{"compound": "HfNi2Si2", "space_group": "No. 139", "system": "under 15 GPa", "method": "GGA-PBEsol", "lowest zone-center optical phonon frequency (negative if imaginary) [cm⁻¹]": 163.7}
{"compound": "NiCoO2", "space_group": "R-3m", "system": "on the lattice of PtCoO2", "method": "GGA-PBEsol", "lowest zone-center optical phonon frequency (negative if imaginary) [cm⁻¹]": 172.8}
{"compound": "Li3Tl", "space_group": "No. 225", "system": "+1% isotropic strain within the (111) plane", "experiment": "unstrained Li3Tl (Fm-3m): volume 18.55 Å³/atom (diffraction)", "method": "r²SCAN", "average volume per atom [Å3/atom]": 18.6}
{"compound": "PtSi4C4Sn", "space_group": "No. 156", "method": "HSE", "mean density of states in a window of roughly ±0.2 eV centred on EF [states/eV per atom]": 0.136}
{"compound": "HfZr2Ru3", "space_group": "P4/mmm", "system": "-1.5% uniaxial strain along [001]", "method": "GGA-PBEsol", "average volume per atom [Å3/atom]": 16.6}
{"compound": "La3Tl2Ga", "space_group": "No. 164", "method": "HSE", "formation enthalpy [eV per atom]": -0.56}
{"compound": "Mn5Fe", "space_group": "No. 189", "method": "HISS", "mean density of states in a window of roughly ±0.2 eV centred on EF [states/eV per atom]": 0.711}
{"compound": "InSbS3", "space_group": "No. 36", "method": "PET-OMat-S+D3(BJ) (machine-learned potential)", "average volume per atom [Å3/atom]": 23.4}
{"compound": "In3GaP3Sb", "space_group": "No. 160", "system": "uniaxial [1-100] strain of +3%", "method": "PET-OMat-S (machine-learned potential)", "average volume per atom [Å3/atom]": 27.7}
{"compound": "CaAcGaO4", "space_group": "No. 107", "system": "in the SrAcGaO4 lattice", "method": "AM05", "average high-frequency dielectric constant": 4.424, "isotropically averaged refractive index n(λ → ∞)": 2.103, "optical birefringence (extraordinary minus ordinary)": 0.006}
{"compound": "AgHgAlTe3", "space_group": "No. 8", "method": "PET-OMat-S+D3(BJ) (machine-learned potential)", "Voigt–Reuss–Hill shear modulus [GPa]": 13.07, "polycrystalline Young's modulus (Hill) [GPa]": 35.73, "ν_VRH": 0.366, "longitudinal sound velocity vl (polycrystalline) [km/s]": 3.145, "polycrystalline shear wave velocity [km/s]": 1.444, "Debye temperature from elastic constants [K]": 153.1}
{"compound": "tetradymite-type Bi2Se2Te", "system": "+1.5% isotropic strain within the (0001) plane", "experiment": "unstrained Bi2Se2Te (alloy, R-3m): band gap 0.25 eV (ARPES at 10-80 K)", "method": "mBJ", "theoretical minimum direct band gap [eV]": 1.019}
{"compound": "Sn3Zn2SeSTe3", "space_group": "No. 8", "method": "PET-MAD-S 1.6 (machine-learned potential)", "lowest zone-center optical phonon frequency (negative if imaginary) [cm⁻¹]": 27.57}
{"compound": "InGaTe3", "space_group": "No. 36", "method": "PET-MAD-S 1.6+D3(BJ) (machine-learned potential)", "remark": "without LO-TO splitting", "top zone-centre optical mode [cm⁻¹]": 228}
{"compound": "SrMg2Sb2O8", "space_group": "No. 148", "system": "in the SrMg2P2O8 lattice", "method": "DD-r2SCANH", "theoretical band-gap energy [eV]": 5.48}
{"compound": "SrZnHgAl2", "space_group": "No. 63", "method": "SCAN", "theoretical band-gap energy [eV]": 0.00}
{"compound": "Mg2SnGeAs2P2", "space_group": "No. 5", "method": "SCAN+rVV10", "average volume per atom [Å3/atom]": 24.5}
{"compound": "BaSrAuSb", "space_group": "No. 216", "method": "DFT-LDA", "me* [m_0]": 0.12}
{"compound": "AgAlSnTe4", "space_group": "No. 82", "method": "DFT-LDA", "remark": "doubtful: it includes the strain energy of another functional's geometry", "formation enthalpy [eV per atom]": -0.18}
{"compound": "BiTe", "space_group": "No. 225", "experiment": "volume 33.85 Å³/atom (diffraction)", "method": "GGA-PBEsol", "average volume per atom [Å3/atom]": 32.7}
{"compound": "MgSc2Cd", "space_group": "Fm-3m", "method": "MS-PBEl", "formation enthalpy [eV per atom]": -0.21}
{"compound": "Cd2MnI5Cl", "space_group": "Cm", "method": "r2SCAN+rVV10", "net magnetization [μB/atom]": 0.56}
{"compound": "Ba2CaSnTe4", "space_group": "No. 10", "method": "r²SCAN", "theoretical minimum direct band gap [eV]": 2.106}
{"compound": "Ag2In2SeS3", "space_group": "No. 5", "system": "+1.5% (001) biaxial strain, out-of-plane dimension fixed", "method": "GW (G₀W₀@PBE)", "theoretical minimum direct band gap [eV]": 0.970}
{"compound": "NbMoPtAl5", "space_group": "Pmm2", "method": "WC", "mean density of states in a window of roughly ±0.2 eV centred on EF [states/eV per atom]": 0.434}
{"compound": "monoclinic Ga2O3", "system": "uniaxial [010] strain of +1%", "method": "r²SCAN", "strain-induced change in total energy [meV/atom]": 0.902, "uniaxial stress (+ tensile, − compressive) [GPa]": 2.739}
{"compound": "BeCu4S4Te", "space_group": "No. 160", "method": "HSE", "theoretical band-gap energy [eV]": 0.00}
{"compound": "CdLa3O", "space_group": "Pm-3m", "system": "-1% uniaxial strain along [110]", "method": "r²SCAN", "remark": "doubtful", "mean density of states in a window of roughly ±0.2 eV centred on EF [states/eV per atom]": 0.619}
{"compound": "Ba2NiSbO6", "space_group": "No. 225", "method": "PET-OMAD-S (machine-learned potential)", "longitudinal sound velocity vl (polycrystalline) [km/s]": 5.954, "polycrystalline shear wave velocity [km/s]": 3.393, "Debye temperature from elastic constants [K]": 479.5}
{"compound": "VCl3", "space_group": "No. 167", "method": "PBEsol+DMFT", "long-time d-shell moment in the paramagnet (maximum over sites) [μB]": 2.017, "largest equal-time local magnetic moment of any d shell [μB]": 2.247}
{"compound": "Al5AsSb4", "space_group": "No. 160", "system": "under 0.5 GPa", "method": "GGA-PBEsol", "average volume per atom [Å3/atom]": 27.8}
{"compound": "SrCaAu2Al2", "space_group": "P-3m1", "method": "BEEF-vdW", "mean density of states in a window of roughly ±0.2 eV centred on EF [states/eV per atom]": 0.630}